Simulation summary

## C1b MnNiSb
phonons alone in PBEsol, with the spins held in order, at 300 K results
phonon-limited mean free path of electrons at 300 K: 17.0 nm
phonon-limited resistivity at 300 K: 9.19 μΩ cm
measured: resistivity 23 μΩ cm (295 K)

## ZnGaAlS4 in I-4
TASK results
calculated excess of the least direct gap over the band gap in TASK: 0.29 eV

## L12 LaPd3 in Pm-3m
GGA-PBEsol results
resistivity at 300 K of a square wire 8 nm wide: 16.6 μΩ cm

## rock-salt SnTe in Fm-3m
HSE results
remark: without spin-orbit coupling
calculated band gap: 0.20 eV
measured: band gap 0.3 eV (rock-salt, 0 K, direct)